First-principles data

Crystal & Symmetry & System & Method & Remark & Result & lab value \\
\hline
Ga2Se2Te & - & freestanding sheet & MS2 & - & density of states at the Fermi level 0.261 states/eV per atom & - \\
VTaO4 & R-3m, #166 & - & r2SCAN+rVV10 & - & volume 9.7 Å³ per atom & - \\
HfSiO4 & Ima2, #46 & under uniaxial strain of -1% in the [100] direction & PBE & - & volume 25.3 Å³ per atom & unstrained HfSiO4 (I41/amd): volume = 10.73 Å³/atom (diffraction) \\
YGa3N4 & P3m1, #156 & - & PBE & - & volume 13.6 Å³ per atom & - \\
tetragonal LaOCl & P4/nmm & +4.5% biaxial strain in the (100) plane & PBE & doubtful & hole mass (harmonic mean over directions) 1.093 m_e & - \\
Lu4Cr3Ga16 & P4/mmm, #123 & - & PBE & - & net moment 0.35 μB per atom & - \\
NaAgH2O2 & P2_12_12, #18 & under uniaxial strain of +3% in the [100] direction & PBEsol & - & lattice constant a 6.586 Å; lattice constant b 6.670 Å; lattice constant c 2.939 Å; density 4.240 g/cm³; mean distance to the nearest neighbour 1.391 Å; shortest distance from Na to its first shell of neighbours 2.304 Å & - \\
Al3GaSb4 & P-43m, #215 & (001) in-plane biaxial strain of +1% & PBEsol & - & volume 29.4 Å³ per atom & - \\
Ge3Si3N8 & Cc, #9 & - & MACE-MPA-0 (machine-learned potential) & without LO-TO splitting & top optical phonon 924 cm⁻¹ & - \\
Ti6BSn2 & P-62m, #189 & - & PBE & - & lattice constant a 7.162 Å; lattice constant c 3.444 Å; density 5.812 g/cm³; mean distance to the nearest neighbour 2.551 Å & - \\
diamond cubic Si & Fd-3m & - & HSEsol & - & calculated smallest direct gap 3.306 eV & smallest direct gap = 3.4 eV (diamond, approximate) \\
PtNiAl2 & Pmn2_1, #31 & - & PET-MAD-S 1.6 (machine-learned potential) & - & volume 13.8 Å³ per atom & - \\